DFT results

Crystal, Space group, Case, experimental value, Theory, Remark, Result
Ag2VPO6, C2/m, at 4 gigapascals, -, r2SCAN+D3(BJ)-ATM, -, mean electronic relative permittivity 4.795; long-wavelength refractive index (mean over directions) 2.190
K2InScS4, P-3m1, -, -, r2SCAN meta-GGA, -, volume 23.5 Å³ per atom
YMoN3, P2_1/m, -, -, TASK, -, hole mass (harmonic mean over directions) 0.754 m_e
AlB2-type scandium diboride, P6/mmm, -, "formation enthalpy = -307 kJ/mol (298 K, solute-solvent drop calorimetry)", AM05, -, formation energy -0.87 eV per atom
CrFeCoSi, F-43m, -, "CrFeCoSi (alloy, Fm-3m): saturation moment per atom = 0.705 μB (saturation magnetization)", DFT (PBEsol), -, net magnetic moment 0.62 μB per atom
SnHgS2, R3m, -, -, TASK, doubtful, mean electron effective mass 0.24 electron masses
ordered PtSi0.5Ge1.5, Pm, -, -, DFT-LDA, doubtful: it includes the strain energy of another functional's geometry, energy of mixing from PtGe2 and PtSi2 in the Pnnm structure -1.032 meV/atom
ordered Sn0.1Ge0.3Si0.6, Imm2, +1.5% isotropic strain within the (100) plane, -, BEEF-vdW, -, lowest optical phonon at the zone centre (negative if imaginary) 50.40 cm⁻¹
AuVO3, R-3, -, -, r2SCAN meta-GGA, -, mean electron effective mass 2.59 electron masses
wurtzite aluminum nitride, -, uniaxial strain ε = +1% along [0001], "unstrained AlN (P63mc): thermal conductivity = 180 W/(m K) (ceramic, sintered), thermal conductivity = 250 W/(m K) (ceramic); unstrained AlN (wurtzite, P63mc): thermal conductivity = 180 W/(m K) (ceramic)", r2SCAN meta-GGA, -, lowest optical phonon at the zone centre (negative if imaginary) 246.9 cm⁻¹; mean lattice thermal conductivity at 300 K 315.0 W/(m K); lattice thermal conductivity across the c axis at 300 K 327.8 W/(m K); lattice thermal conductivity along the c axis at 300 K 289.4 W/(m K); mean lattice thermal conductivity at 300 K with a single isotope of each element 315.4 W/(m K)
Mg2LaAg, F-43m, -, -, DFT-LDA, -, density of states within about 0.2 eV of the Fermi level 0.457 states/eV per atom; mean Fermi velocity 3.584 10⁵ m/s; shear modulus (Hill average) 22.13 GPa; Young's modulus (Hill average) 58.72 GPa; elastic constant C11 77.96 GPa; elastic constant C12 45.67 GPa
Hf2NiSn3, R-3m, -, -, PET-OMat-S (machine-learned potential), -, formation energy -0.05 eV per atom
TaWMo2C4, P3m1, -, -, PET-OMat-S (machine-learned potential), without LO-TO splitting, highest zone-center phonon frequency 723 cm⁻¹
GaHBr, Immm, -, -, GAM, -, formation energy -0.50 eV per atom
SrLa2Ag, P4mm, -, -, PBEsol+D3(BJ), -, volume 30.2 Å³ per atom
Ta2NbRu, Fm-3m, -, -, r2SCAN meta-GGA, without LO-TO splitting, highest zone-center phonon frequency 235 cm⁻¹